orthorhombic NaO (Immm)
functional: r2SCAN
theoretical E_g^dir: 2.777 eV

tetragonal Bi2O2Se (I4/mmm)
functional: LDA
theoretical E_g^dir: 1.527 eV

NbS2Cl2, nanosheet, using the NbS2Br2 cell parameters
functional: HSE06@PBE
theoretical E_g^dir: 2.542 eV

h-BN, +2% (0001) biaxial strain
functional: rev-vdW-DF2
theoretical E_g^dir: 3.367 eV
experiment: BN (hexagonal (layered), P63/mmc): smallest direct gap 6.42 eV (film, 300 K, photocurrent excitation spectroscopy)

tetragonal InBN2 (P-4m2)
functional: GW (G₀W₀@PBE)
theoretical E_g^dir: 1.428 eV

cubic ordered Cd0.25Zn0.75Se (P-43m), +1.6% (001) biaxial strain
functional: HSE06@PBE
theoretical E_g^dir: 1.899 eV
experiment: Cd0.25Zn0.75Se (alloy, F-43m): band gap 2.46 eV (film, 15 K, photoluminescence)

W3MoS4Se4 (Pmm2), -2% biaxial strain in the (010) plane
functional: HSE06@PBE
theoretical E_g^dir: 1.387 eV

Al3P2As (P3m1), +1% uniaxial strain along [0001], other dimensions held
functional: GW (G₀W₀@PBE)
theoretical E_g^dir: 3.134 eV

KLaHf2O6 (Fm-3m)
functional: HSE06@PBE
theoretical E_g^dir: 4.878 eV

tetragonal SnSrLi2S4 (I-42m), at p = 2 GPa
functional: GW (G₀W₀@PBEsol)
theoretical E_g^dir: 3.921 eV
experiment: SnSrLi2S4 (I-42m) at ambient pressure: band gap 3.1 eV (powder, optical absorption edge)

rutile GeO2 (P42/mnm), at 3 GPa
functional: LDA
theoretical E_g^dir: 1.704 eV
experiment: GeO2 (rutile, P42/mnm) at ambient pressure: band gap 4.68 eV

cubic perovskite TiBaO3
functional: HSE03
theoretical E_g^dir: 3.046 eV
experiment: band gap 3.41 eV (thermal gap from high-temperature equilibrium conductivity (above 600 C), conductivity minimum vs PO2)

hexagonal MgCsCl3, +0.5% (0001) biaxial strain
functional: PBE0@PBE
theoretical E_g^dir: 7.178 eV
experiment: unstrained MgCsCl3 (P63/mmc): band gap 8.5 eV

cubic SrHF (F-43m), -1.5% (001) biaxial strain
functional: GW (G₀W₀@PBE)
theoretical E_g^dir: 7.542 eV

chalcopyrite CuAlS2 (I-42d), +2% uniaxial strain along [001]
functional: PBE
theoretical E_g^dir: 1.594 eV
experiment: CuAlS2 (I-42d): band gap 3.55 eV (as the free exciton's energy, at 10 or 77 K, by photoluminescence, on a single crystal)

monoclinic ordered W0.5Mo0.5O3 (Pm), sheared by +2.25% between the [100] and [010] axes
functional: HSE06@PBE
theoretical E_g^dir: 3.892 eV

B2 CsBr, at p = 4 GPa
functional: SCAN
theoretical E_g^dir: 5.143 eV
experiment: CsBr (Pm-3m) at ambient pressure: band gap 7.3 eV

ScTeCl, nanosheet, uniaxially strained in-plane by +3.6%, normal to a shortest lattice vector
functional: HSE06
theoretical E_g^dir: 3.202 eV

wurtzite MgTe
functional: GW (G₀W₀@PBE)
theoretical E_g^dir: 3.527 eV
experiment: band gap 3.49 eV (β, wurtzite, direct)

monoclinic Sn2Ge3SiN8 (C2), +3.6% (001) biaxial strain
functional: PBE0@PBE
theoretical E_g^dir: 2.604 eV

trigonal ordered In0.5Al0.5N (P3m1)
functional: HSE03
theoretical E_g^dir: 1.514 eV
experiment: In0.5Al0.5N (alloy, wurtzite, P63mc): optical gap 2.56 eV (film, sputtered on sapphire, degenerate n-type 10^20-10^21 cm-3, Burstein-Moss shifted)

trigonal ordered AlSe0.75S0.25 (P3m1), -0.5% [11-20] uniaxial strain
functional: PBE+D3(BJ)
theoretical E_g^dir: 2.276 eV

tetragonal ordered Ge0.5Si0.5O2 (I41md)
functional: HSE06@PBE
theoretical E_g^dir: 4.488 eV

Ca2NCl (R-3m), -2% uniaxial strain along [0001]
functional: PBEsol
theoretical E_g^dir: 2.194 eV